Simulation summary

Formula, Space group, Case, Functional, Remark, Result, experiment
MgSc2Ga2, P4/mbm, "(100) surface, 7.2 Å film", r2SCAN, -, workfunction 3.7 eV, -
rhombohedral Li9PN2, R-3m, -, WC, -, harmonic average of the effective mass of holes over crystal directions 1.122 m_e, -
orthorhombic ScVSi4 (110) surface, F222, t_film = 8.3 Å, r2SCAN, doubtful: it includes the strain energy of another functional's geometry, E_surf 1.8 J m⁻², -
beta-TaNO, P21/c, "(001) surface, 7.7 Å film", HSE06@PBE, -, E_vac − E_VBM 7.6 eV, -
ScTaC2, R-3m, "(11-20) surface, 9.5 Å film", PBE, -, N(E) within ~0.2 eV of EF 0.274 states/eV per atom, -
MgZnO2, P4/mmm, "(110) surface, 4.3 Å film", rigid-ion Morse (force field), -, E_surf 1.0 J m⁻², -
monoclinic CuAl3, C2/m, "neutral Cu_{Al} defect (next to 9 Al and 3 Cu), Cu-rich limit, 48-atom supercell", PBEsol, -, ΔEf -0.3 eV, -
zinc blende indium monophosphide, -, -, GLLB-SC, -, calculated energy gap 1.2 eV, band gap = 1.35 eV (300 K)
rhombohedral NiFe, R-3m, -, EAM (force field), -, average volume per atom 11 A^3/atom, NiFe (P4/mmm): volume = 11.49 Å³/atom (diffraction)
monoclinic titanium trialuminide, C2/m, "neutral V_{Al} defect (next to 12 Al), cell size N_atoms = 24", PBEsol, -, N(E) within ~0.4 eV of EF 0.633 states/eV per atom, -
monoclinic SeS5, C2, -, PBE+D3(BJ), -, mean nearest-neighbour (NN) distance of selenium for a coordination number of 2 2.258 Å; mean nearest-neighbour (NN) distance of sulfur for a coordination number of 2 2.120 Å, -
trigonal CrMnSe2, P-3m1, -, PBE, not the ground state, N(E) within ~0.2 eV of EF 0.527 states/eV per atom; average vF 3.454 10⁵ m/s; spin polarization near EF 6.66 %; largest on-site spin moment 3.878 μ_B, -
L11 NiCu (10-10) surface, -, t_film = 6.4 Å, r2SCAN, -, E_surf 2.3 J m⁻², -
Cu2O, Cmme, "neutral Cu vacancy (site 2 of 2), under +2.4% of biaxial strain in the (110) plane, 24-atom cell", PBE, -, mean outward relaxation of the nearest neighbours around the defect -0.024 Å; largest displacement of a host atom 0.066 Å, -
tetragonal ScCu2, I4/mmm, -, r2SCAN, -, N(E) within ~0.4 eV of EF 0.366 states/eV per atom, -
rhombohedral GaBAs2 (11-20) surface, R3m, t_film = 3.7 Å, HSE06@PBE, -, E_vac − E_CBM 3.8 eV, -
tetragonal Ga3As2Bi (100) surface, I-4m2, t_film = 4.2 Å, PBE, -, E_vac − E_CBM 3.8 eV, -
thortveitite-type indium pyrosilicate, -, -, LDA, -, average volume per atom 12 A^3/atom, "volume = 11.89 Å³/atom (300 K, diffraction)"
CoTi, -, "(110)-oriented slab, thickness of about 12 Å, with substitution of the outermost Ti by Al", PBEsol, -, magnetic moment 0.0 μ_B/atom, -
K2AgBi, Cmcm, -, PBE, doubtful, static dielectric constant ε0 14, -
LiSrAlIn2P4, P-42m, -, PBE+D3, doubtful: the cell and its end members may not have kept one structure, mixing enthalpy with respect to P-43m LiSrIn3P4 and P-43m LiSrAl3P4 -12.76 meV/atom, -
monoclinic ScGa3Al2N6, Cm, -, PBEsol0, -, calculated energy gap 4.7 eV, -
TiIrO4, Cmmm, "Fe substituting for Ir, 1 in 4", PBE, -, lattice parameter a 6.466 Å; cell length b 6.500 Å; unit-cell parameter c 3.046 Å; mean dopant-site bond length (CN = 6) 1.917 Å; ΔV_atom/V_atom -2.239 %, -
GeSe2, Fdd2, -, LDA, doubtful: it includes the strain energy of another functional's geometry, enthalpy of formation -0.2 eV per atom, GeSe2 (phase not stated): formation enthalpy = -93.2 kJ/mol (298.15 K)